Simulation summary

fluorite CdF2 by BLYP+D3 => orientationally averaged effective hole mass (harmonic average) 2.801 m_e
delafossite ScCuO2 (R-3m) by rigid-ion Morse (force field) => volume per atom 12.7 Å³/atom; vs observed: volume = 12.75 Å³/atom (diffraction)
CdO (Fm-3m), +2.4% uniaxial strain along [111] by DFT-r2SCAN => volume per atom 13.1 Å³/atom; vs observed: unstrained CdO (Fm-3m): volume = 12.94 Å³/atom (diffraction)
zinc-blende CdSe (F-43m), +0.8% biaxial strain in the (111) plane by PET-MAD-S 1.6+D3(BJ) (machine-learned potential) => volume per atom 28.6 Å³/atom; vs observed: unstrained CdSe (P63mc): volume = 28.05 Å³/atom (diffraction)